DFT results

GGA-PBEsol gives zinc silicate-I a lattice constant a of 13.966 Å and a lattice constant c of 9.285 Å. Experiment gives it a = 13.94, c = 9.309 Å (willemite (phenacite type), 298 K, X-ray diffraction).

BEEF-vdW predicts that ThS in Fm-3m has a lattice constant a of 5.734 Å. In experiments on it, a = 5.682 Å (face-centred cubic).

PBE+D3 gives DyNiSb in F-43m a lattice constant a of 6.270 Å. Experimentally, it has a = 6.298 Å (powder).

LAK predicts that rock-salt praseodymium arsenide has a lattice constant a of 6.175 Å. In experiments on PrAs (Fm-3m), a = 6 Å (NaCl type (B1)).

GGA-PBE gives YbAl2 in Fd-3m a lattice constant a of 7.879 Å. In experiments on it, a = 7.88 Å (MgCu2 type (C15)).

BEEF-vdW predicts that chromium diantimonide in Pnnm, orthorhombic has a lattice constant a of 6.113 Å, a lattice constant b of 7.001 Å and a lattice constant c of 3.353 Å. Experimentally, it has a = 6.028, b = 6.874, c = 3.272 Å (powder, on the paper's own axes).

HSEsol gives δ-CsPbI3 in Pnma a lattice constant a of 10.459 Å, a lattice constant b of 4.757 Å and a lattice constant c of 17.709 Å. Measurements on it find a = 10.434, b = 4.79, c = 17.761 Å (293 K, diffraction, on the paper's own axes).

LAK predicts that Heusler MnRh2Ge in Fm-3m, cubic has a lattice constant a of 6.132 Å. Experiment gives it a = 5.993 Å (L21, 298 K).

revTPSS predicts that NbN in Fm-3m has a lattice constant a of 4.404 Å. Experiment gives it a = 4.39 Å (cubic, 298 K).

LAK predicts that gamma-silicon nitride in Fd-3m, cubic has a lattice constant a of 7.737 Å. When Si3N4 (Fd-3m) is measured, a = 7.732 Å (cubic spinel (c-Si3N4), 0 K, synchrotron x-ray powder diffraction).

r²SCAN+rVV10 predicts that pyrite iron disulfide in Pa-3, cubic has a lattice constant a of 5.386 Å. Measurements on it find a = 5.42 Å (C2 (pyrite type), diffraction).

revPBE predicts that holmium manganite in P6_3cm, hexagonal has a lattice constant a of 6.177 Å and a lattice constant c of 11.535 Å. In the lab, it shows a = 6.134, c = 11.406 Å (hexagonal, polycrystal, 298 K, X-ray diffraction).

revTPSS gives FePS3 in C2/m (remark: it relaxed far from the starting structure) a lattice constant a of 5.956 Å, a lattice constant b of 10.056 Å, a lattice constant c of 8.379 Å and a cell angle β of 103.34 degrees. In experiments on it, a = 5.958, b = 10.31, c = 6.73 Å (powder X-ray diffraction, on the paper's own axes).

BLYP gives rhombohedral bismuth telluride in R-3m, rhombohedral (remark: it relaxed far from the starting structure) a lattice constant a of 4.562 Å and a lattice constant c of 49.289 Å. In experiments on it, a = 4.38, c = 30.57 Å.

revTPSS predicts that xenotime holmium phosphate has a lattice constant a of 6.894 Å and a lattice constant c of 5.999 Å. Measurements on HoPO4 (I41/amd) find a = 6.877, c = 6.018 Å (diffraction).

PBE+D3 predicts that monazite-type lead chromate (remark: D3 may have made this false) has a lattice constant a of 6.834 Å, a lattice constant b of 7.478 Å, a lattice constant c of 8.764 Å and a cell angle β of 127.21 degrees. In experiments on it, b = 7.434 Å (290 K, time-of-flight neutron powder diffraction, on the paper's own axes).